With SevenNet-l3i5+D3(BJ) (machine-learned potential), we obtain for Cs₃CdCl₅ (space group I4/mcm) a formation energy of -1.85 eV per atom.

Calculations on Sc2AlGaO6 (space group Cm) (+1.2% biaxial strain in the (010) plane) with rSCAN yield an electron effective mass of 0.59 electron masses.

Calculations on Ga₃SbN₄ (space group P4̄3m) with PET-OMat-S (machine-learned potential) (remark: without LO-TO splitting) yield a highest zone-center phonon of 539 cm⁻¹.

Calculations on hexagonal lanthanum(III) oxide (space group P3̄m1) with r²SCAN+D3(BJ)-ATM (remark: doubtful) yield an electron effective mass of 1.36 electron masses.

With DFT-LDA, we obtain for SrCaZr₂O₆ (space group Imm2) (at 20 GPa) a lattice constant a of 5.505 Å, a lattice constant b of 7.700 Å, a lattice constant c of 5.583 Å, a density of 5.699 g/cm³, a mean distance to the nearest neighbour of 2.065 Å and a shortest distance from O to its first shell of neighbours of 2.013 Å.

With MEAM (force field), we obtain for Mn₂FeCo (space group Pmm2) a bulk modulus of 169 GPa.

With MACE-MPA-0 (machine-learned potential), we obtain for Mg₃CdZn₂O₆ (space group Cm) (+1.5% uniaxial strain along [010]) an energy relative to the unstrained cell of 0.937 meV/atom and a uniaxial stress, positive in tension of 1.529 GPa.

Calculations on PtPdSi₂ (space group Pmn2₁) (-0.8% biaxial strain in the (001) plane) with DFT-LDA yield a longest distance from Pt to its first shell of neighbours of 2.884 Å and a strain normal to the (001) plane of 0.823 %.

Calculations on a 2D sheet of AsSbSTe₂ (+3% biaxial strain in its plane) with HSE06@PBE yield a computed band gap of 1.19 eV.

Calculations on ordered Si₀.₅Sn₀.₅ (space group I4̄m2) with optB88-vdW yield a volume of 23.1 Å³ per atom.

Calculations on BaTiO3 (space group Amm2) with DFT (PBE) (remark: without LO-TO splitting) yield a highest zone-center phonon of 553 cm⁻¹. In experiments on BaTiO3 (Amm2), the highest zone-centre phonon is 532 cm⁻¹ (Raman scattering).

With PW91, we obtain for a 2D sheet of HfZrTe₂Se₂ (+1.6% biaxial strain in its plane) a work function of 4.89 eV.